DFT results

formula & symmetry & system & theory & remark & result & lab value \\
\hline
YNbSi & No. 129 & (001) surface plane, slab thickness = 15.4 Å & DFT-PBEsol & - & work function 2.52 eV & - \\
Sr$_{3}$SiO & No. 62 & point defect $\mathrm{P_{O}}$, 12.5% P substitution & DFT-HSE06 & - & calculated widest gap near the Fermi level 0.935 eV; calculated gap between filled and empty levels 0.000 eV & undoped Sr3SiO (Pnma): band gap 0.84 eV (powder, diffuse reflectance) \\
FeGa & R-3m & Mg substituting for Fe (site 1 of 3), 1 in 13 & DFT-r2SCAN & - & density of states within about 0.4 eV of the Fermi level 0.447 states/eV per atom; spin polarisation near the Fermi level -50.74 %; net spin moment of the cell 27.36 μB; largest spin moment on one atom 2.592 μB & - \\
Mg$_{3}$Sn$_{5}$O$_{8}$ & No. 6 & neutral point defect $\mathrm{V_{Sn}}$ (site 5 of 5), 32-atom simulation cell, with respect to the elemental phases & DFT-r2SCAN & doubtful: it includes the strain energy of another functional's geometry & formation energy 1.70 eV & - \\
hexagonal hafnium diboride & - & point defect $\mathrm{Rh_{Hf}}$, site fraction 1/8 & DFT-HSE06 & - & substitution energy 4.41 eV & - \\
IrSnSe$_{4}$ & No. 12 & 2D sheet, 1 ML & v2-sregTM & - & density of states within about 0.2 eV of the Fermi level 0.820 states/eV per atom & - \\
Zn12In & C2/m & neutral Zn vacancy (site 3 of 3), 26-atom cell & DFT-r2SCAN & - & mean outward shift of the defect site's first shell of neighbours 0.017 Å; largest shift of a host atom 0.682 Å & - \\
scheelite-type potassium tetraoxotechnetate(VII) & - & (001) surface plane, slab thickness = 12.6 Å & DFT-r2SCAN & - & mean distance to the nearest neighbour 1.889 Å; distance between the film's outermost nuclei 11.35 Å; shortest distance between two atoms 1.704 Å & - \\
LaCo & P21/m & - & DFT (LDA) & - & volume 19.8 Å³ per atom & - \\
GaAlPSb & Pm & neutral Sb-on-P antisite (site 3 of 3), 24-atom cell, from the pure elements & DFT-r2SCAN & - & formation energy 1.04 eV & - \\
TiTaO$_{4}$ & - & (010) thin film, around 11 Å in thickness, indices relative to the ordered structure's axes, outermost O exchanged for S & DFT-HSE06 & - & ionization energy 6.21 eV & - \\
Au5Ag6Ga & - & (001) film, about 12 Å thick ({110} on the underlying tetragonal axes), with In for the outermost Ag & HSEsol & doubtful & work function 4.29 eV & - \\
Po3Bi2 & R-3m & sheet, 2 layers & TASK & - & ionization energy 4.70 eV & - \\
Pt$_{4}$CuSn & No. 12 & - & MACE-MPA-0 (machine-learned potential) & without LO-TO splitting & highest zone-center phonon 191 cm⁻¹ & - \\
kesterite Cu2ZnSnSe4 & I-4 & Re substituting for Sn, 1 in 5 & DFT-PBEsol & - & net spin moment of the cell 1.074 μB; largest spin moment on one atom 0.546 μB & - \\
CaSb & P-62m & Cd substituting for Sb (site 2 of 2), 1 in 18 & DFT-HSE06 & - & calculated gap between filled and empty levels 0.000 eV & - \\